Calculated properties

crystal & symmetry & case & theory & remark & ω$_{max}$(Γ) [cm^-1] & experiment \\
\hline
ordered In$_{0.5}$Ga$_{0.25}$Al$_{0.25}$As & Cm, No. 8 & keeping the In$_{2}$GaAlP$_{4}$ lattice & DFT (r2SCAN) & without LO-TO splitting & 405 & - \\
hcp Rh & - & - & GFN1-xTB (tight binding) & without LO-TO splitting & 180 & - \\
Ge2Bi2SeTe4 & Cm & - & MACE-MPA-0 (machine-learned potential) & without LO-TO splitting & 175 & - \\
Ti2TaWCo8 & R3m & - & SevenNet-0 (machine-learned potential) & without LO-TO splitting & 379 & - \\
Y$_{3}$AlIn$_{2}$N$_{6}$ & P31m, No. 157 & - & PET-OMat-S (machine-learned potential) & without LO-TO splitting & 646 & - \\
KAgGeF$_{6}$ & F-43m, No. 216 & - & PBE+D3(BJ) & without LO-TO splitting & 545 & - \\
ordered Ba$_{0.5}$Sr$_{0.5}$TiO$_{3}$ & P4mm, No. 99 & keeping the SrPbTi$_{2}$O$_{6}$ lattice & DFT (PBEsol) & without LO-TO splitting & 783 & - \\
Na$_{6}$SbBi & P-6m2, No. 187 & - & PBE+D3(BJ) & without LO-TO splitting & 212 & - \\
BiAs & R3m, No. 160 & - & DFT (PBEsol) & without LO-TO splitting & 142 & - \\
ordered Ge$_{0.25}$Si$_{0.75}$ & P2/m, No. 10 & (001) in-plane biaxial strain of +1.6% & PET-MAD-S 1.6 (machine-learned potential) & without LO-TO splitting & 485 & Ge0.25Si0.75 (diamond-type random alloy, Fd-3m): highest zone-centre phonon 502 cm⁻¹ (film, 300 K, Raman scattering) \\
ScGaAlN$_{3}$ & Imm2, No. 44 & (001) in-plane biaxial strain of -1% & DFT (PBE) & without LO-TO splitting & 625 & - \\
cubic CsHgCl$_{3}$ & Pm-3m, No. 221 & - & PBEsol+D3 & without LO-TO splitting & 241 & - \\
ordered AlSe$_{0.5}$S$_{0.5}$ & - & two-dimensional structure & revPBE & without LO-TO splitting & 461 & - \\
NbSiC$_{2}$ & P3m1, No. 156 & - & PET-MAD-S 1.6 (machine-learned potential) & without LO-TO splitting & 826 & - \\
TiO2 & P3221 & on the lattice of GeO2 & DFT (PBEsol) & without LO-TO splitting & 890 & unstrained TiO2 (rutile, P42/mnm): highest zone-centre phonon 826 cm⁻¹ (single crystal, B2g mode) \\
ordered YSc$_{2.5}$In$_{0.5}$N$_{4}$ & P4/mmm, No. 123 & - & PET-MAD-S 1.6 (machine-learned potential) & without LO-TO splitting & 625 & - \\
GeS & - & two-dimensional structure, in-plane strain: -0.5%, biaxial & PET-OMat-S (machine-learned potential) & without LO-TO splitting & 328 & - \\
FePtNi2 & Pmmm & - & EAM (force field) & without LO-TO splitting & 295 & - \\
InAlSb2 & R3m & -3% uniaxial strain along [0001] & DFT (PBE) & without LO-TO splitting & 308 & - \\
GaAl5P5Sb & Cm & - & PET-OMat-S (machine-learned potential) & without LO-TO splitting & 429 & - \\
SnO & - & sheet, +2% biaxial strain in its plane & DFT (PBEsol) & without LO-TO splitting & 505 & - \\
Ba$_{2}$ScTaO$_{6}$ & P4/mmm, No. 123 & (110) in-plane biaxial strain of +0.5% & DFT (PBE) & without LO-TO splitting & 706 & - \\
rutile GeO$_{2}$ & P4$_{2}$/mnm, No. 136 & - & DFT (PBE) & without LO-TO splitting & 786 & highest zone-centre phonon 873 cm⁻¹ (rutile-type, 300 K, micro-Raman spectroscopy) \\
Zn$_{6}$AlSn & R-3m, No. 166 & - & PET-OMAD-S (machine-learned potential) & without LO-TO splitting & 220 & - \\
PdCuIn$_{4}$ & I422, No. 97 & - & MACE-MPA-0 (machine-learned potential) & without LO-TO splitting & 177 & - \\
ordered PbZr$_{0.5}$Ti$_{0.5}$O$_{3}$ & P4/mmm, No. 123 & - & SevenNet-0 (machine-learned potential) & without LO-TO splitting & 713 & - \\
WMo3Se8 & P-6m2 & +3% shear strain between [0001] and [11-20] & r2SCAN+D3(BJ) & without LO-TO splitting & 357 & - \\
VNb$_{2}$CN$_{2}$ & Immm, No. 71 & - & MACE-MPA-0 (machine-learned potential) & without LO-TO splitting & 648 & - \\
TaMo & Cmmm, No. 65 & (100) in-plane biaxial strain of +0.75% & PET-OMat-S (machine-learned potential) & without LO-TO splitting & 202 & - \\
Bi$_{2}$O$_{2}$Se & I4/mmm, No. 139 & - & DFT (PBEsol) & without LO-TO splitting & 434 & - \\
4H-SiC & P6$_{3}$mc, No. 186 & under 7.5 GPa pressure & DFT (PBEsol) & doubtful: the pseudopotential, basis or grid may have caused an error; without LO-TO splitting & 928 & SiC (3C (zinc blende), F-43m) at ambient pressure: highest zone-centre phonon 797.5 cm⁻¹ (292 K, FTIR reflectance) \\
ordered GaTe$_{0.5}$Se$_{0.25}$S$_{0.25}$ & Pm, No. 6 & - & PBE+D3(BJ) & without LO-TO splitting & 307 & - \\